First-principles data

Compound; Space group; Case; Method; Remark; Result; experiment
Au3Pd; Pmmn; -; PET-MAD-S 1.6 (machine-learned potential); -; cell volume per atom 17 Å³ per atom; -
trigonal W2Ti2C3Si; P-3m1, No. 164; -; PET-OMAD-S (machine-learned potential); -; cell volume per atom 11 Å³ per atom; -
Sc2SeTe2; -; two-dimensional crystal, +3% uniaxial strain in its plane, at right angles to a shortest lattice vector; optB88-vdW; -; calculated minimum direct band gap 1.010 eV; -
tetragonal Ge2SiN4; I-42d, No. 122; -; HSE06; -; calculated minimum direct band gap 3.979 eV; -
rock-salt AgCl; Fm-3m; +1.5% uniaxial strain along [001]; GW (G0W0@PBE); -; calculated Eg 2.1 eV; unstrained AgCl (Fm-3m): band gap = 3.0 eV
rhombohedral AgMn3Fe2O8; R3m, No. 160; at 3 GPa; PBEsol; -; cell volume per atom 10 Å³ per atom; -
Ag2CoNiF7; C2/m; -; r2SCAN; -; net magnetization 0.4 Bohr magnetons per atom; -
ZrPtS2Se2; -; two-dimensional crystal; r2SCAN; doubtful; conduction band minimum below the vacuum level 5.3 eV; -
tetragonal ZrS2 (zirconium(IV) sulfide); P4_2/nmc, No. 137; -; MACE-MPA-0 (machine-learned potential); -; enthalpy of formation -1.3 eV per atom; ZrS2 (P-3m1): formation enthalpy = -576.9 kJ/mol, or -1.993 eV per atom (at 298 K)
tetragonal germania; -; +0.75% biaxial strain in the (110) plane; PBE; -; (110) out-of-plane strain -0.222 %; -
GaSb3SeTe5; -; sheet; PBEsol; -; "average nearest-neighbor distance ⟨dNN⟩ 2.822 Å; z_max − z_min of the atomic positions 7.486 Å; lattice parameter a 4.130 Å; lattice parameter b 7.142 Å; mean Ga-site bond distance (CN = 6) 2.918 Å"; -
3C-silicon carbide; -; +1.5% uniaxial strain along [110]; PET-MAD-S 1.6+D3(BJ) (machine-learned potential); -; cell volume per atom 10 Å³ per atom; unstrained SiC (F-43m): volume = 10.35 Å³/atom (diffraction)
cubic NaSb; Fm-3m, No. 225; -; r2SCAN; -; "near-Fermi-level density of states (DOS, window half-width ≈ 0.2 eV) 1.095 states/eV per atom; avg. Fermi velocity vF 5.123 10⁵ m/s; relative energy vs. the P21/c polymorph 655.0 meV per atom"; -
C15 TaV2; Fd-3m, No. 227; -; PBE; -; near-Fermi-level density of states (DOS, window half-width ≈ 0.2 eV) 1.363 states/eV per atom; -
tetragonal LaMnRuSi2; I-4m2, No. 119; +3% uniaxial strain along [100]; SevenNet-l3i5 (machine-learned potential); -; "E_strain 5.383 meV per atom; uniaxial stress (tension positive) 3.307 GPa"; -
HgB2CSn; Pmn21; -; rev-vdW-DF2; -; enthalpy of formation 0.7 eV per atom; -
rhombohedral LuInGa2O6; R3, No. 146; -; MACE-MPA-0 (machine-learned potential); -; enthalpy of formation -2.3 eV per atom; -
trigonal Zn3SeTe2; P-3m1, No. 164; -; HSE06; -; calculated Eg 0.0 eV; -
monoclinic ordered W0.25Mo0.75Te2; Pm, No. 6; at 2 GPa; LDA; -; near-Fermi-level density of states (DOS, window half-width ≈ 0.4 eV) 0.333 states/eV per atom; -
orthorhombic Ti3VSi2Ge2; Pmmm, No. 47; at 12 GPa; PBE; -; near-Fermi-level density of states (DOS, window half-width ≈ 0.2 eV) 0.624 states/eV per atom; -
monoclinic WPtTe4; Cm, No. 8; at 3 GPa; PBE+D3(BJ); -; cell volume per atom 24 Å³ per atom; -
BaFe8Cd3; I41/amd; -; PBE; -; cell volume per atom 17 Å³ per atom; -
orthorhombic Fe2CoNiB2; Fmm2, No. 42; +0.75% biaxial strain in the (001) plane; revPBE; -; net magnetization 0.8 Bohr magnetons per atom; -
cubic La2Mn2O7; Fd-3m, No. 227; on the lattice of Y2Mn2O7; PBEsol; -; "hole conductivity effective mass (directional harmonic mean) 2.160 m_e; arithmetic mean of the Voigt and Reuss shear moduli 99.78 GPa; Young's modulus E in the Hill approximation 268.6 GPa; elastic stiffness constant C11 388.9 GPa; elastic stiffness constant C12 240.7 GPa; elastic stiffness constant C44 121.8 GPa"; -
TiWO5; Pm; at 2.5 GPa; r2SCAN; -; calculated minimum direct band gap 1.840 eV; -
orthorhombic Cs2S3 (dicesium trisulfide); Cmc2_1, No. 36; -; PBE; -; hole conductivity effective mass (directional harmonic mean) 3.110 m_e; -
trigonal Y2Ge2O5; P-3m1, No. 164; -; PBEsol; -; hole conductivity effective mass (directional harmonic mean) 1.660 m_e; -
tetragonal ordered W0.75Mo0.25O3; P4, No. 75; -2% uniaxial strain along [001]; SevenNet-l3i5 (machine-learned potential); -; "E_strain 3.742 meV per atom; uniaxial stress (tension positive) -4.534 GPa"; -
rhombohedral MgInAlO4; R3m, No. 160; -; PBE; -; "hole conductivity effective mass (directional harmonic mean) 2.708 m_e; arithmetic mean of the Voigt and Reuss shear moduli 66.14 GPa; Young's modulus E in the Hill approximation 173.7 GPa; elastic stiffness constant C11 240.2 GPa; elastic stiffness constant C12 118.5 GPa"; -
orthorhombic InSbSe3; Immm, No. 71; -; MACE-MPA-0 (machine-learned potential); -; enthalpy of formation -0.2 eV per atom; -
tetragonal PTO; P4mm, No. 99; -1.5% uniaxial strain along [110]; GLLB-SC; -; hole conductivity effective mass (directional harmonic mean) 0.687 m_e; -
rhombohedral Ta3V8W; R3m, No. 160; +1.2% biaxial strain in the (0001) plane; PET-OMat-S (machine-learned potential); -; cell volume per atom 15 Å³ per atom; -